- NbOCl₃ (P-42₁m), uniaxial strain ∥ [100]: +1.2%: HSE06@PBE calculated direct gap Eg,dir 4.590 eV
- Hf₂ZrSiO₈ (Pmm2): GW (G0W0@PBE) calculated direct gap Eg,dir 3.106 eV
- ordered GeS₀.₅Se₁.₅ (C2), uniaxial strain ∥ [001]: +1.6%: HSE06@PBE calculated direct gap Eg,dir 2.727 eV
- Cs₄PdNiAs₄ (C2/m): hybrid DFT (HSE06) calculated direct gap Eg,dir 1.698 eV
- PbAl₂TiO₆ (P4/mmm): HSEsol calculated direct gap Eg,dir 1.804 eV
- In₂GaPAs₂ (P-4m2), biaxially strained by +1% in the (001) plane: DFT (r2SCAN) calculated direct gap Eg,dir 0.528 eV
- alpha-MnTe (P63/mmc), +2.4% biaxial strain in the (0001) plane: DFT-PBE (remark: doubtful: the gap is so narrow that the bands may be crossed or inverted) calculated direct gap Eg,dir 0.350 eV; vs experiment: unstrained MnTe (NiAs type, P63/mmc): smallest direct gap = 1.3 eV (approximate)
- Al₃AsSb₂ (P3m1), sheared by +4.5% between the [0001] and [1-100] axes: GW (G0W0@LDA) calculated direct gap Eg,dir 0.674 eV
- Cd₂AsBr, freestanding sheet: hybrid DFT (HSE06) calculated direct gap Eg,dir 0.612 eV
- ordered Mg₀.₂₅Zn₀.₇₅O (Pmm2): revPBE calculated direct gap Eg,dir 1.382 eV; vs experiment: Mg0.25Zn0.75O (alloy, P63mc): band gap = 3.83 eV (film, optical absorption)
- KBiS2 (R-3m): HSEsol calculated direct gap Eg,dir 2.370 eV; vs experiment: KBiS2 (alloy, Fm-3m): band gap = 1.23 eV (diffuse reflectance)
- ZrSi2O6 (C222), -1.5% biaxial strain in the (100) plane: HSE06@PBE calculated direct gap Eg,dir 7.022 eV
- ordered Sc₀.₆In₀.₂Al₀.₂N (Cm), biaxially strained by +3.6% in the (100) plane: r2SCAN+rVV10 calculated direct gap Eg,dir 1.589 eV
- Pb₂MgMoO₆ (C2/m): HSE06@PBE calculated direct gap Eg,dir 3.489 eV
- ordered In₀.₂₅Ga₀.₂₅Al₀.₅N (P3m1): HSE06@PBE calculated direct gap Eg,dir 2.133 eV
- alpha-Bi₂O₃, biaxially strained by +1.5% in the (010) plane: AM05 calculated direct gap Eg,dir 2.492 eV; vs experiment: unstrained Bi2O3 (β, tetragonal, P-421c): band gap = 2.58 eV
- antifluorite K₂Se: HSE06@PBE calculated direct gap Eg,dir 3.071 eV
- BeCd₂HgTe₄ (Pm), biaxially strained by -0.75% in the (010) plane: DFT-PBE calculated direct gap Eg,dir 0.630 eV
- half-Heusler HfCoBi: hybrid DFT (HSE06) calculated direct gap Eg,dir 1.980 eV
- ordered Ge₀.₃₇₅Si₀.₆₂₅ (Amm2), biaxially strained by +1% in the (100) plane: HSE06@PBE calculated direct gap Eg,dir 1.066 eV
- cuprite-type Ag₂O (Pn-3m): GW (G0W0@PBE) calculated direct gap Eg,dir 1.009 eV; vs experiment: band gap = 1.2 eV (approximate value)
- TlO4I (F-43m): HSE06@PBE calculated direct gap Eg,dir 4.748 eV
- beta-Si₃N₄ (P6₃/m), at 20 GPa: DFT (r2SCAN) calculated direct gap Eg,dir 5.477 eV; vs experiment: Si3N4 (γ, spinel, Fd-3m) at ambient pressure: band gap = 5.05 eV
- In2PAs (P-4m2): PBEsol+D3(BJ)+SOC (remark: doubtful: the gap is so narrow that the bands may be crossed or inverted) calculated direct gap Eg,dir 0.108 eV